DFT results

KTaO3 in Pm-3m, at 4 GPa
functional: HSE06@PBE
calculated lowest direct bandgap: 4.602 eV
experiment: KTaO3 (Pm-3m) at ambient pressure: smallest direct gap = 4.35 eV (single crystal, spectroscopic ellipsometry)

Pd₃Cu₃Sn₂ in No. 187, fixed Ni₃Cu₃Sn₂ cell
functional: DFT (PBEsol)
room-temperature resistivity: 7.4 μΩ·cm